DFT results

hexagonal Zr3PdCu2Al3 [P-62m, no. 189] by MS2 → calculated VBM–CBM gap 0.00 eV
tetragonal MgCdTe2 [P-4m2, no. 115], -1.5% (001) biaxial strain by PBEsol0 → calculated VBM–CBM gap 2.84 eV
ZrFeNiSi2 [I-4m2] by PBEsol → calculated VBM–CBM gap 0.00 eV
wolframite-type nickel molybdate [P2/c, no. 13] by r2SCAN+rVV10 (remark: not the ground state) → calculated VBM–CBM gap 1.51 eV [measured: band gap = 1.7 eV (polycrystal, 295 K, optical reflectance edge)]
RbCO3 [R-3c], -3.6% biaxial strain in the (11-20) plane, other dimensions held by LDA → calculated VBM–CBM gap 0.00 eV
rhombohedral Ca2BiSbO6 [R-3, no. 148] by DD-r2SCANH → calculated VBM–CBM gap 4.64 eV
tetragonal LaAu2ZnSi [I-4m2, no. 119] by r²SCAN → calculated VBM–CBM gap 0.00 eV
tetragonal Cd2SnSiAs4 [I-42m, no. 121], uniaxial [100] strain of +3.6% by PBEsol → calculated VBM–CBM gap 0.00 eV
hexagonal MgSnS2 [P6_3mc, no. 186] by HSE06 → calculated VBM–CBM gap 1.67 eV
rhombohedral KYS2 [R-3m, no. 166], +1% (11-20) biaxial strain by DD-r2SCANH → calculated VBM–CBM gap 4.13 eV [measured: KYS2 (R-3m): band gap = 4.01 eV (doped, band edge in photoluminescence excitation)]
PtS2Cl2 [C2/m], +2.4% uniaxial strain along [010] by rVV10 → calculated VBM–CBM gap 0.53 eV
tetragonal Ta5Rh [P4/mmm, no. 123], +2% (001) biaxial strain by HSE12 → calculated VBM–CBM gap 0.00 eV
rhombohedral Sc2Co3Al [R-3m, no. 166] by MS-B86bl → calculated VBM–CBM gap 0.00 eV
monoclinic lithium fluorosulfonate [C2/m, no. 12] by DD-RSH-CAM → calculated VBM–CBM gap 12.05 eV
tetragonal SrCuPF [P4/nmm, no. 129] by HSE06 → calculated VBM–CBM gap 0.00 eV
tetragonal Mg2ZnCdIn2 [P-4m2, no. 115] by vdW-DF-cx → calculated VBM–CBM gap 0.00 eV
Mg2CuAgSb2 [P-4m2] by LDA → calculated VBM–CBM gap 0.00 eV
rhombohedral Cs2Pb2O3 [R-3m, no. 166] by r2SCAN0 → calculated VBM–CBM gap 2.88 eV
cubic Ti6PdIn [Pm-3, no. 200] by PBEsol → calculated VBM–CBM gap 0.00 eV
Fr2SnCl4 [I4/mmm] by HISS → calculated VBM–CBM gap 2.35 eV
3R-MoSSe by TASK → calculated VBM–CBM gap 1.05 eV [measured: MoSSe (P3m1): band gap = 1.96 eV (film, 1 layer, 13 K, scanning tunnelling spectroscopy)]
SnZnSe2 [Cm] by DSH → calculated VBM–CBM gap 1.80 eV
rhombohedral MgZn4S4Se [R3m, no. 160], +2% (0001) biaxial strain by PBEsol → calculated VBM–CBM gap 1.57 eV
orthorhombic PtNiB2 [Pmn2_1, no. 31], lattice parameters set to CoNiB2 values by r²SCAN → calculated VBM–CBM gap 0.00 eV